Compound; Space group; System; Theory; Remark; Result; experiment
Au3PdRbC6N6; P312; -; r²SCAN; doubtful: the average over energy may be far from the value at the Fermi level itself, and can even change the other way; electronic density of states near the Fermi level (within about 0.4 eV) 0.330 states/eV per atom; -
Bi2CN2O2; P-3m1; -; GGA-PBEsol; -; ΔE_f -0.55 eV per atom; -
C18H16N2O4; P-1; under 3 GPa; HSE06+D3(BJ); -; "theoretical minimum direct band gap 3.368 eV; hole conductivity effective mass (directional harmonic mean) 2.866 m₀"; -
Ni5Rh3; I-4m2; -; HSE; doubtful; ΔE_f -0.12 eV per atom; -
Ag3Pt; Pm-3m; -; r²SCAN; -; B_0 135 GPa; -
Ba2MgN6Si6O6; R-3; -; SevenNet-l3i5 (machine-learned potential); -; ΔE_f -1.79 eV per atom; -
In3Ni2Mn; P4/mmm; under 1.5 GPa; GGA-PBEsol; -; magnetic moment 0.00 Bohr magnetons per atom; -
SrNiO3; Pm-3m; -; r²SCAN+rVV10; doubtful: it includes the strain energy of another functional's geometry; ΔE_f -1.84 eV per atom; -
B4PAsSb2; Amm2; under 1 GPa; GGA-PBEsol; -; atomic volume 15.0 A^3/atom; -
Pu; Fddd; -; LDA+SOC; doubtful: it relaxed to a cell whose proportions differ from the given one's by over 8%; atomic volume 16.7 A^3/atom; Pu (P21/m): volume 20.04 Å³/atom (diffraction)
CoPS3; C2/m; -; LAK; -; electronic density of states near the Fermi level (within about 0.2 eV) 0.532 states/eV per atom; -
titanite-type CaGe2O5; C2/c; under 8 GPa; HSE; -; "strong-absorption edge at α = 10 × 10⁴ cm⁻¹ 6.346 eV; R(589 nm) 8.428 %; RI at 589 nm 1.818; extinction coefficient at 589 nm 0.000; RI at 193 nm 2.118; extinction coefficient at 193 nm 0.159"; -
RhIrMn4Si2; P-4m2; -; PET-OMat-S (machine-learned potential); -; "Voigt–Reuss–Hill shear modulus 111.0 GPa; aggregate Young's modulus Y (VRH) 290.9 GPa; C11 412.5 GPa; C12 164.5 GPa; C13 192.3 GPa; C33 381.6 GPa"; -
Cr2B3; Cmcm; +1% uniaxial strain along [010], other dimensions held; r²SCAN; -; "electronic density of states near the Fermi level (within about 0.2 eV) 0.575 states/eV per atom; strain energy per atom 1.394 meV per atom; σ_uniaxial (tensile > 0) 6.135 GPa"; -
Zn2Pb4Se5Te; P3m1; -; BEEF-vdW; -; atomic volume 35.3 A^3/atom; -
V2TiCN2; I4/mmm; -; PET-OMat-S (machine-learned potential); -; ΔE_f -1.01 eV per atom; -
W3Ta2; R-3m; ε_[0001] = -4.5%, uniaxial; r²SCAN; -; "electronic density of states near the Fermi level (within about 0.2 eV) 0.510 states/eV per atom; strain energy per atom 33.25 meV per atom; σ_uniaxial (tensile > 0) -16.10 GPa"; -
AlPtMnNb; F-43m; -; r²SCAN+rVV10; -; ΔE_f -0.41 eV per atom; -
PbPdY2; P21/m; same cell size and shape as Y2PdGe; r²SCAN; -; theoretical bandgap 0.00 eV; -
SiSe2; C2221; -; HISS; -; "theoretical minimum direct band gap 3.314 eV; hole conductivity effective mass (directional harmonic mean) 2.599 m₀"; -
V2GaC; P63/mmc; +2% biaxial strain in the (0001) plane; HSE12; -; theoretical bandgap 0.00 eV; -
AuLaO3; Ama2; -; WC; doubtful: it includes the strain energy of another functional's geometry; ΔE_f -1.94 eV per atom; -
alpha-PbO2-type SnO2; Pbcn; -2.4% uniaxial strain along [001]; TASK; -; "strong-absorption edge at α = 10 × 10⁴ cm⁻¹ 5.141 eV; R(589 nm) 9.083 %; RI at 589 nm 1.863; extinction coefficient at 589 nm 0.000; RI at 193 nm 2.078; extinction coefficient at 193 nm 0.315"; unstrained SnO2 (rutile, P42/mnm): refractive index 2.006
GaNiSi2O6; R3; R3-type order, 100% pairs of dissimilar atoms; r²SCAN; -; atomic volume 8.6 A^3/atom; -